First-principles data

Hg3SSe2 in P3m1, no. 156, at 4 gigapascals by r²SCAN -> relative change in volume ΔV/V0 -6.340 %
Pb3ZnSTe3 in Amm2, no. 38 by r²SCAN -> atomic volume 32.5 A^3/atom
2H-molybdenum ditelluride by rVV10 -> enthalpy of formation -0.18 eV atom⁻¹; vs lab value: MoTe2 (P21/m): formation enthalpy = -84 kJ/mol (powder, 298.15 K, quoted from O'Hare and Hope)
CaVO3 in Cmcm, no. 63 by PBEsol+U -> net magnetization 0.20 μB per atom